First-principles data

When MnInBr2F (#123) is calculated with DFT-HSE06, the sizes of the largest moments within atomic spheres (Mn) is 4.07 μB. When MgNiAl4O8 (#160) is calculated with DFT-HSE06, the sizes of the largest moments within atomic spheres (Ni) is 1.68 μB. When Cs2OsH7 (C2/c) is calculated with DFT-HSE06, the sizes of the largest moments within atomic spheres (Os) is 0.25 μB. When Mn3(P2O7)2 (#2) is calculated with DFT-HSE06, the sizes of the largest moments within atomic spheres (Mn) is 3.74 μB. When SrNF (#12) is calculated with DFT-HSE06, the sizes of the largest moments within atomic spheres (N) is 0.30 μB. We ran DFT-HSE06 on PbCu2F6 (#12) and found that its sizes of the largest moments within atomic spheres (Cu) is 0.82 μB. When NdCoAsO (#129) is calculated with DFT-HSE06 (remark: 4f moments left out), the sizes of the largest moments within atomic spheres (Co) is 0.83 μB. Experimentally, it has an ordered moment of 0.3 μB (tetragonal ZrCuSiAs-type (1111), for Co, 15 K, neutron powder diffraction). We ran DFT-HSE06 on BaCuNiF7 (#5) and found that its sizes of the largest moments within atomic spheres (Ni) is 1.71 μB, its sizes of the largest moments within atomic spheres (Cu) is 1.26 μB and its sizes of the largest moments within atomic spheres (F) is 0.16 μB. When Mn2TiO6 (C2/m) is calculated with DFT-HSE06, the sizes of the largest moments within atomic spheres (Mn) is 2.69 μB. When Ca2MnTaO6 (#14) is calculated with DFT-HSE06, the sizes of the largest moments within atomic spheres (Mn) is 3.30 μB. We ran DFT-HSE06 on MgPa2S5 (#55) and found that its sizes of the largest moments within atomic spheres (Pa) is 0.79 μB. When MgMn3O(PO4)3 (P21/m) is calculated with DFT-HSE06, the sizes of the largest moments within atomic spheres (Mn) is 3.34 μB.